formula	space group	case	experiment	functional	remark	result
lithium gold fluoride Li2AuF5	Cmcm, orthorhombic	-	-	PBE+D3(BJ)	doubtful	electron band mass 2.08 m_0
hcp copper	-	+3% isotropic strain within the (11-20) plane	-	MACE-MPA-0 (machine-learned potential)	-	lowest zone-center optical phonon frequency (negative if imaginary) 83.78 cm^-1
Au4N3Cl3	C2, monoclinic	-	-	PET-OMat-S (machine-learned potential)	-	mean atomic volume 20 Å³/atom
wurtzite ZnSe	P63mc	-	band gap = 2.8 eV (wurtzite, 300 K, direct)	HSE06	-	theoretical minimum direct band gap 2.301 eV
Mg3PAs	Pmm2, orthorhombic	+2% isotropic strain within the (001) plane	-	HSE06@PBE	-	theoretical minimum direct band gap 1.846 eV
GaAl2BN4	P-6m2, hexagonal	under an applied pressure of 1 GPa	-	PBE+D3(BJ)	-	mean atomic volume 12 Å³/atom
thulium nickel phosphide TmNiP	F-43m, cubic	-	-	WC	-	theoretical bandgap energy 0.0 eV
CsCl-type TiCu	-	optimized from the CsCl prototype	TiCu (P4/nmm): formation enthalpy = -22.2 kJ/mol (powder, calorimetry)	BLYP	doubtful: it includes the strain energy of another functional's geometry	E_form 0.0 eV/atom
ErAuAl intermetallic	F-43m, cubic	-	-	MACE-MPA-0 (machine-learned potential)	-	lowest zone-center optical phonon frequency (negative if imaginary) 112.6 cm^-1
Na3GaF6 (sodium hexafluorogallate)	Fm-3m, cubic	-	-	SCAN	-	mean atomic volume 13 Å³/atom
hafnium tin sulfide HfSnS4	Cmmm, orthorhombic	-2.4% isotropic strain within the (001) plane	-	r2SCAN	-	distance from S to its farthest first-shell neighbor 2.586 Å; lattice strain perpendicular to the (001) planes 2.083 %
aluminum indium nitride Al2InN3	P-3m1, trigonal	-2% isotropic strain within the (0001) plane	-	PBE	-	mean atomic volume 10 Å³/atom
NiAs-type ferrous oxide	-	ε_[11-20] = +1.5%, uniaxial	-	PBEsol	-	net magnetization 0.0 Bohr magnetons per atom
WN (tungsten mononitride)	P-6m2, hexagonal	with the lattice vectors of TaN	-	PBE	-	density of electronic states g(E) within roughly 0.2 eV on either side of the Fermi level 0.556 states/eV per atom; mean Fermi speed 6.508 10⁵ m/s
titanium niobium nitride TiNbN2	I41/amd, tetragonal	-	-	PBE	doubtful: it includes the strain energy of another functional's geometry	E_form -1.4 eV/atom
Ge4Se3S	Pm-3m, cubic	-	-	MACE-MPA-0 (machine-learned potential)	-	lowest zone-center optical phonon frequency (negative if imaginary) -127.0 cm^-1
lead mercury selenide Pb2HgSe3	P-3m1, trigonal	-	-	optB86b-vdW	doubtful: it includes the strain energy of another functional's geometry	E_form -0.2 eV/atom
Mn2HgPb intermetallic	P4/mmm, tetragonal	-	-	PBE	not the ground state	density of electronic states g(E) within roughly 0.2 eV on either side of the Fermi level 0.953 states/eV per atom; mean Fermi speed 3.257 10⁵ m/s; spin polarization ratio near the Fermi energy -59.16 %; highest spin magnetic moment among all atomic sites 3.836 Bohr magnetons
palmierite-type strontium orthovanadate	-	-	-	PET-MAD-S 1.6 (machine-learned potential)	-	elastic stiffness coefficient c44 36.14 GPa; Poisson's ratio (Voigt–Reuss–Hill average) 0.310; longitudinal sound speed in the polycrystalline material 5.629 km s⁻¹; polycrystalline transverse sound velocity 2.954 km s⁻¹; Debye temperature from elastic constants 407.8 K
silver lanthanum niobium oxide AgLaNb2O7	I-4m2, tetragonal	under an applied pressure of 7.5 GPa	-	PBEsol	-	ΔV/V -6.131 %
crednerite CuMnO2	-	applied [001]–[010] shear of +3.6%	-	HSE06	not the ground state	net magnetization 1.0 Bohr magnetons per atom
strontium titanium ruthenium oxide Sr2TiRuO6	I4/m, tetragonal	+0.8% isotropic strain within the (001) plane	-	PBEsol	-	strain energy E_s 1.614 meV atom⁻¹
tungsten molybdenum selenide W3MoSe8	Imm2, orthorhombic	-1.5% isotropic strain within the (010) plane	-	PBE+D3(BJ)	-	theoretical minimum direct band gap 1.095 eV
AsGa3N2Sb2	Cm	-	-	MACE-MPA-0 (machine-learned potential)	without LO-TO splitting	top zone-centre optical mode 390 cm^-1
niobium molybdenum sulfide NbMoS4	P-6m2, hexagonal	+3% isotropic strain within the (0001) plane	-	GFN1-xTB (tight binding)	-	density of electronic states g(E) within roughly 0.2 eV on either side of the Fermi level 0.788 states/eV per atom; strain energy E_s 15.62 meV atom⁻¹; average of the two in-plane principal stresses (tension taken as positive) 4.531 GPa
HfSiO4	F-43m	-	-	PBEsol	-	theoretical minimum direct band gap 4.873 eV
potassium scandium hafnium selenide KScHf2Se6	Amm2, orthorhombic	-	-	PBE	-	mean atomic volume 29 Å³/atom
VB2 (vanadium diboride)	P63/mmc, hexagonal	-	-	r2SCAN	-	density of electronic states g(E) within roughly 0.4 eV on either side of the Fermi level 0.209 states/eV per atom
magnesium zinc oxide Mg2Zn3O5	R3m, rhombohedral	-	-	r2SCAN	-	electron band mass 0.26 m_0
gamma-indium monoselenide	R3m, rhombohedral	+1% isotropic strain within the (0001) plane	-	r2SCAN+rVV10	-	mean atomic volume 30 Å³/atom
Pb2GeSi5	Cmm2, orthorhombic	-	-	PBEsol	doubtful	density of electronic states g(E) within roughly 0.2 eV on either side of the Fermi level 0.070 states/eV per atom
GaAlNP	P3m1, trigonal	ε = -3% along [11-20], all other strain components zero	-	PBEsol	-	lowest zone-center optical phonon frequency (negative if imaginary) 106.1 cm^-1